At the MN12-SX level, the Mg-Sc-Pt compound MgScPt in Cmcm, orthorhombic (-4.5% biaxial (001) strain at constant perpendicular cell length) shows a theoretical band gap E_g of 0.0 eV.
According to SOGGA, NiPtBr6 (nickel platinum bromide) in R-3, rhombohedral (remark: not the ground state; doubtful: the gap is so narrow that the bands may be crossed or inverted) has a theoretical band gap E_g of 0.1 eV.
According to evGW@r2SCAN, ordered In0.75Ga0.25Te0.5Se0.5 in Cm, monoclinic has a theoretical band gap E_g of 1.3 eV.
According to HSE06+D3(BJ), Mo3SSe4Te in Cm, monoclinic (-1.2% isotropic strain within the (100) plane) has a theoretical band gap E_g of 1.3 eV.
According to HSE06 hybrid DFT, the Ti-Nb-Pt compound TiNb2Pt in Ama2, orthorhombic has a theoretical band gap E_g of 0.0 eV.
According to TASK, NaIrS2 (sodium iridium sulfide) in R-3m, rhombohedral has a theoretical band gap E_g of 1.8 eV.
At the HSE06 hybrid DFT level, Ag3TiF7 in R3m (+2% uniaxial strain along [11-20], other dimensions held) shows a theoretical band gap E_g of 3.4 eV.
At the HSE06+D3(BJ) level, Nb2S in P4/nmm (+3% uniaxial strain along [110], other dimensions held) shows a theoretical band gap E_g of 0.0 eV.
According to r2SCAN meta-GGA, CaCdCu4O6 (calcium cadmium copper oxide) in Pmm2, orthorhombic (+3% isotropic strain within the (100) plane) has a theoretical band gap E_g of 0.0 eV.
At the PBE0-1/3 level, YAgF4 (yttrium silver fluoride) in P4/mmm, tetragonal (keeping the LaAgF4 lattice) shows a theoretical band gap E_g of 6.4 eV.
According to r2SCAN+rVV10, SbF3 in Ama2 has a theoretical band gap E_g of 4.8 eV. As measured, SbF3 (Ama2) has an optical gap of 4.3 eV (UV-vis-NIR absorption edge).
At the HSE06+D3(BJ) level, ordered GeS1.25Se0.75 in Pm, monoclinic shows a theoretical band gap E_g of 0.6 eV.